Simulation summary

## SnGe3Se2Te2 (Pm), -1% isotropic strain within the (001) plane
rev-vdW-DF2 results
strain energy per atom: 1.939 meV/atom
mean in-plane stress σ∥ (positive = tensile): -1.072 GPa

## NiAs-type NiTe (P63/mmc), -0.5% biaxial strain in the (0001) plane
PW91 results
mean atomic volume: 18.4 Å³/atom
experiment: unstrained NiTe (P63/mmc): volume = 18.45 Å³/atom (diffraction)

## Sc3AlO6 (R-3)
MACE-MPA-0 (machine-learned potential) results
remark: without LO-TO splitting
highest-frequency Γ mode without LO–TO splitting: 708 cm⁻¹

## cubic perovskite yttrium orthoaluminate
PBEsol+D3(BJ)-ATM results
hole conductivity effective mass (directional harmonic mean): 0.722 m_0
G_VRH: 153.9 GPa
polycrystalline Young's modulus (Hill): 374.9 GPa
energy relative to the R-3c phase: 100.1 meV/atom
Poisson's ratio (Voigt–Reuss–Hill average): 0.218